DFT results

Formula  Space group  Theory  Bulk elastic modulus [GPa]  measured
cubic Hf1 O6 Sb1 Sr1 Tl1  F-43m  r²SCAN  177  -
Rb4SnGeSi2  I-4  r2SCAN+rVV10  17  -
Cr3C2  Pnma  r²SCAN  233  bulk modulus = 292 GPa (powder, synchrotron XRD in a diamond anvil cell to 44.5 GPa)
MnFe3NiAl3  R-3m  r²SCAN  125  -
Rb2MgZn2Sn2S8  C2  r²SCAN  39  -
hexagonal B2 Ru3  P-62m  r²SCAN  315  -
orthorhombic N2 Ti1 W1  Imm2  r²SCAN  354  -
cubic Bi1 La3 N1  Pm-3m  r2SCAN+rVV10  77  -
trigonal Ba1 N2 Ti1  P3_121  r²SCAN  100  -
Nb2RuIrAu2  P2/m  GGA-PBEsol  214  -
orthorhombic S3 Se2 Sn1 Sr4  Imm2  r²SCAN  47  -
rhombohedral Ge4 In3 O14 Tl1  R-3m  r²SCAN  223  -
tetragonal Al1 Pt4 Sc1  I4/mmm  r²SCAN  211  -
MnIn4ON4  Cmc21  r2SCAN+rVV10  137  -
tetragonal Pt7 Rh9 Ta4  P4/mmm  r²SCAN  281  -
Ti3B4F2  P-3m1  r²SCAN  82  -